DFT results

PBE gives Al4CoNi2Ru (space group R-3m, rhombohedral) ((0001) plane strained biaxially by -0.8%) a calculated energy band gap of 0.00 eV. PBEsol gives In6Se7 (space group P21/m, monoclinic) (ε_[010] = +0.8%, uniaxial) a calculated energy band gap of 0.00 eV. As measured, unstrained In6Se7 (P21/m) has a band gap of 0.73 eV (300 K, microtransmittance). PBE predicts that zinc-blende Si0.5Sn0.5 has a calculated energy band gap of 0.53 eV. HSE06 predicts that B2NP (space group R3m, rhombohedral) has a calculated energy band gap of 1.00 eV. PBE predicts that a 2D sheet of MoSeTe (under an in-plane biaxial strain of +3%) has a calculated energy band gap of 0.87 eV. HSE06@PBE gives BiSbSeTe2 (space group Cm, monoclinic) ((001) plane strained biaxially by +3%) (remark: doubtful: the gap is so narrow that the bands may be crossed or inverted) a calculated energy band gap of 0.09 eV. optB88-vdW predicts that GaLiO2 (space group P41212, tetragonal) has a calculated energy band gap of 3.32 eV. When GaLiO2 (orthorhombic, Pna21) is measured, the band gap is 5.6 eV. PBEsol gives COSSi2 (space group Cc, monoclinic) (ε_[010] = -2.4%, uniaxial) a calculated energy band gap of 2.61 eV. PBE gives ordered In0.5Al0.5As0.25Sb0.75 (space group Pmm2, orthorhombic) ((100) plane strained biaxially by +0.8%) a calculated energy band gap of 0.23 eV. PBE0@PBE predicts that PtS4Zr (space group P2/m, monoclinic) (ε_[001] = +3%, uniaxial) has a calculated energy band gap of 1.83 eV. PBEsol predicts that ordered Mg0.125Zn0.875O (space group P3m1, trigonal) ((0001) plane strained biaxially by -3%) has a calculated energy band gap of 0.80 eV. PBEsol predicts that CuF (space group I4/mmm, tetragonal) has a calculated energy band gap of 0.00 eV. HSE06@PBE gives SiSe2 (space group Ibam) a calculated energy band gap of 2.38 eV. When SiSe2 (phase not stated) is measured, the band gap is 2.4 eV. r2SCAN predicts that TiSi2O6 (space group C222) has a calculated energy band gap of 4.70 eV. optB88-vdW gives Fe2HfO6Sr (space group R3, rhombohedral) a calculated energy band gap of 0.86 eV. LAK predicts that chalcopyrite AgInSe2 (space group I-42d, tetragonal) (at a pressure of 1.5 GPa) has a calculated energy band gap of 0.76 eV. In the lab, AgInSe2 (I-42d) at ambient pressure shows a band gap of 1.2 eV (powder, optical band gap). HSE06@PBE gives ordered Ga0.125Al0.875N (space group P4/mmm, tetragonal) a calculated energy band gap of 4.03 eV. PBEsol gives ReRu2Si (space group Fm-3m, cubic) a calculated energy band gap of 0.00 eV. GW (G0W0 from PBE) predicts that O8SiZr3 (space group P2/m, monoclinic) has a calculated energy band gap of 4.34 eV. PBE predicts that EuGe2Ru2 (space group I4/mmm, tetragonal) has a calculated energy band gap of 0.00 eV. HSE06@PBE predicts that a sheet of TlGaTe2 (-1.5% uniaxial strain in its plane, at right angles to a shortest lattice vector) has a calculated energy band gap of 1.07 eV. PBEsol gives ordered Cd0.5Zn0.5S0.5Se0.5 (space group P3m1, trigonal) (in the unit cell of HgZnSSe) a calculated energy band gap of 1.02 eV. In experiments on Cd0.5Zn0.5S0.5Se0.5 (wurtzite, P63mc), the band gap is 2.45 eV (film, 300 K, optical transmission). GW (G0W0 from PBE) gives InLiO2 (space group R-3m, rhombohedral) (ε_[0001] = +1.5%, uniaxial) a calculated energy band gap of 3.90 eV. When InLiO2 (I41/amd) is measured, the optical gap is 4.0 eV (from a Tauc plot, at an unstated temperature, by diffuse reflectance, on a powder). LDA (VWN) predicts that AlAs2B (space group P3m1, trigonal) has a calculated energy band gap of 0.26 eV. PBE+D3(BJ) gives chalcopyrite AgGaS2 (space group I-42d, tetragonal) a calculated energy band gap of 1.09 eV. Experimentally, it has a band gap of 2.6 eV (chalcopyrite, direct, approximate). PBE+D3(BJ) predicts that CdSe (space group P3221) has a calculated energy band gap of 0.50 eV. In the lab, CdSe (P63mc) shows a band gap of 1.7 eV (300 K). HSE06@PBE gives GeN8Si4Zr (space group Pm, monoclinic) a calculated energy band gap of 3.89 eV. PBE predicts that ordered Mg0.5Zn0.5O (space group Pmmn, orthorhombic) (under uniaxial strain of +3.6% in the [001] direction, other dimensions fixed) has a calculated energy band gap of 1.65 eV. Measurements on Mg0.5Zn0.5O (alloy) find a band gap of 4.5 eV (film, metastable solid solution). PBEsol0 gives K5CuSb2 (space group R-3m) (-1.2% biaxial strain in the (0001) plane) a calculated energy band gap of 2.23 eV. HSE06@PBE gives O4PbSr2 (space group I4/mmm, tetragonal) (at a pressure of 4 GPa) a calculated energy band gap of 2.71 eV. Experimentally, O4PbSr2 (Pbam) has an optical gap of 1.75 eV (roughly, at room temperature, by diffuse reflectance, on a powder). PBE predicts that Al3Ga2InN6 (space group Cm, monoclinic) has a calculated energy band gap of 1.86 eV. revTPSS gives Se3W (space group P-1, triclinic) a calculated energy band gap of 0.00 eV.